Formula, Symmetry, System, experiment, Theory, Calculated E_g [eV]
Ti7CoSi8, Pm, -, -, DFT (PBEsol), 0.00
WMoS2Se2, "Cm, monoclinic", -0.8% uniaxial deformation along [010], "WMoS2Se2 (alloy, P63/mmc): optical gap 1.74 eV (nanostructure, UV-Vis absorbance)", GW (G0W0 from PBE), 1.18
K2CuSb, "Cmcm, orthorhombic", -1% (001) biaxial strain, -, PBE0, 2.36
WSSe, -, atomically thin sheet, -, HSEsol, 2.39